Sc4TiO8 in C2/m, monoclinic, (010) plane strained biaxially by -0.75% / DFT (PBEsol) / lowest zone-centre optic mode frequency (negative when imaginary): -196.6 cm^-1 / average high-frequency dielectric constant: 4.885 / n_∞ (orientational average): 2.210
SrRu2S4O2 in C2 / MS1 / calculated bandgap energy: 0.00 eV
In2Al5As6Sb in R3m, rhombohedral, (0001) biaxial strain, ε_∥ = -2.25%, ε_⊥ = 0 / MACE-MPA-0+D3(BJ) (machine-learned potential) / lowest zone-centre optic mode frequency (negative when imaginary): 25.92 cm^-1
Ni2GaSi in P4/mmm, tetragonal / MS2 / DOS within ~0.2 eV of E_F: 0.242 states/eV per atom / avg. Fermi velocity v_F: 7.965 10⁵ m/s
NbZr2CN2 in Imm2, orthorhombic / DFT (PBEsol) / E_f: -1.43 eV per atom
Hf2AlB6 in P6/mmm, hexagonal / DFT (r2SCAN) / E_f: -0.66 eV per atom
YZrF6 in Fm-3m, cubic, +1.5% [110] uniaxial strain / hybrid DFT (HSE06) / DOS within ~0.2 eV of E_F: 0.494 states/eV per atom / E(ε) − E(0): -11.46 meV atom⁻¹ / longitudinal stress in uniaxial tension (+) or compression (−): -1.200 GPa
YSc3O8 in Cm, +1.6% biaxial strain in the (010) plane, other dimensions held / r2SCAN+D3(BJ)-ATM / calculated bandgap energy: 3.85 eV
Ir4Cu3 in R3, rhombohedral, at a pressure of 10 GPa / DFT (r2SCAN) (remark: without LO-TO splitting) / maximum zone-center phonon frequency (no LO-TO splitting): 238 cm^-1
barium pyrophosphate (Ba2P2O7) in C2/m, monoclinic, keeping the Sr2P2O7 lattice / DD-RSH-CAM / calculated minimum vertical band gap: 9.110 eV
RbLiMgTe2 in I-4m2, tetragonal / optPBE-vdW / atomic volume: 32.6 A^3/atom
Zn2Ge2P2SbAs in P1, +2.4% biaxial strain in the (001) plane / hybrid DFT (HSE06) / atomic volume: 23.3 A^3/atom
YScAl2N4 in C2/m, +1.2% biaxial strain in the (010) plane / HSE12s / calculated bandgap energy: 2.05 eV
V8MoWAl2 in I4/mmm, tetragonal / DFT (r2SCAN) / E_f: -0.14 eV per atom
NaBi2TaO6 in R3 / HSEsol / calculated bandgap energy: 4.22 eV
NbVAl in Imma, orthorhombic / LDA (VWN) / DOS within ~0.4 eV of E_F: 0.917 states/eV per atom
In5GaAs2P2Sb2 in C2, monoclinic / HISS / calculated bandgap energy: 0.89 eV
CsRbThSrS4 in P2/m, monoclinic / DFT (PBEsol) / Θ_D (elastic): 233.0 K
Au3Sn2In in P-6m2, hexagonal / DFT (r2SCAN) (remark: doubtful: it includes the strain energy of another functional's geometry) / E_f: 0.09 eV per atom
Mg4HgZnTe6 in P3m1, trigonal / SevenNet-l3i5 (machine-learned potential) / E_f: -0.68 eV per atom
TaRuCu in I4mm, tetragonal / optB88-vdW / DOS within ~0.2 eV of E_F: 0.570 states/eV per atom / avg. Fermi velocity v_F: 2.046 10⁵ m/s
MgHfGeO5 in Cmc2_1, orthorhombic / TM (remark: doubtful) / hole eff. mass (directional harmonic avg.): 2.640 mₑ
Sn2Au4SbBi in I4/mmm, tetragonal / PET-MAD-S 1.6 (machine-learned potential) / lowest zone-centre optic mode frequency (negative when imaginary): 33.20 cm^-1
calcium silicon nitride (CaSiN2) in I-42d, tetragonal / DFT (PBEsol) / atomic volume: 11.9 A^3/atom [experiment: CaSiN2 (Pbca): volume 12.11 Å³/atom (150 K, diffraction)]
Ag2CdGeSeTe3 in Cm, monoclinic, +1% [100] uniaxial strain / rSCAN (remark: doubtful: the gap is so narrow that the bands may be crossed or inverted) / calculated minimum vertical band gap: 0.152 eV
ordered CdBr0.25Cl1.75 in Pm, monoclinic / rVV10 / atomic volume: 25.8 A^3/atom
iron monoboride (FeB) in Cmcm, orthorhombic / DFT (PBEsol) / magnetic moment per atom: 0.56 μ_B/atom [experiment: FeB (Pnma): saturation moment per atom 0.56 μB (extrapolated to 0 K)]
Ca2MgPAs in Cmc2_1, orthorhombic / DFT (PBEsol) / effective mass of electrons: 0.34 mₑ
NaTaOCl4 in C2, monoclinic / MS-PBEl / effective mass of electrons: 1.34 mₑ
Li2TaNbO6 in P1, triclinic / r2SCAN+D3(BJ) / max. Γ phonon freq. (computed cell): 795.4 cm^-1 / energy of mixing ΔE_mix (reference states: LiTaO3 and LiNbO3, both in space group P-1): 0.797 meV atom⁻¹
InGa3P2Sb2 in R3m, rhombohedral, shear strain of +4.5% between the [11-20] and [1-100] directions / DFT (PBEsol) (remark: without LO-TO splitting) / maximum zone-center phonon frequency (no LO-TO splitting): 349 cm^-1
Zr6In2N in Fm-3m / hybrid DFT (HSE06) (remark: without LO-TO splitting) / maximum zone-center phonon frequency (no LO-TO splitting): 463 cm^-1